DFT results

Li2ZnF4 in #74 by r2SCAN => total magnetic moment per atom 0.00 μB per atom
CaCu5-type YCu5(11-20) surface by r2SCAN => WF 3.98 eV
Pm2Mg3Hg3 in #160 by r2SCAN => electrical resistivity at 300 K 25.3 μΩ·cm
ZrCuSn2(113) surface in #129 by r2SCAN => E_surf 1.12 J/m²
K2GeTe4 in #14 by Boltzmann equation in r2SCAN => average relative linewidth ⟨Γ/ω⟩ at 300 K from the r2SCAN phonon Boltzmann equation 8.06 %
beta-Ge3N4 by PBEsol => optical dielectric constant 5.18, frequency of the lowest-lying optic mode at the zone centre 105 cm^-1, ω_max(Γ) with LO–TO splitting 905 cm^-1, width of the negative-permittivity region between 770 and 1250 cm⁻¹ 98.9 cm^-1
MgZnO2 in #156 by HSE06 => calculated minimum direct band gap 3.53 eV, D_calc 4.26 g/cm^3, energy relative to competing phases 42 meV per atom [measured: MgZnO2 (alloy, P63mc): band gap 4.5 eV (film)]
GdCuO2 in #166 by r2SCAN => atomic volume 16.0 Å3/atom
NaCd4O5 in #71 by r2SCAN+rVV10 => G-modulus 49 GPa, Young modulus 130 GPa
MnGe2Se4 in Pnma, temperature: 300 by r2SCAN (remark: without scattering by spins) => phonon thermal conductivity κ_ph in the direction where it is highest, from the Boltzmann equation with r2SCAN at 300 K 0.74 W/m·K, isotropic average of the lattice thermal conductivity tensor at 300 K without isotopic disorder (phonon Boltzmann equation, r2SCAN meta-GGA) 0.64 W/m·K, BTE-calculated LTC along the a axis at 300 K using r2SCAN 0.49 W/m·K, b-axis κ_l at T = 300 K obtained by solving the BTE with the r²SCAN functional 0.65 W/m·K, lattice thermal conductivity along [001] at 300 K obtained by solving the BTE with r2SCAN force constants 0.74 W/m·K
Ba6Rh2Ag in #162 by r2SCAN+rVV10 => E_f -0.17 eV per atom
Nb5Ga3 in I4/mcm, (112) surface by r2SCAN => E_surf 2.30 J/m²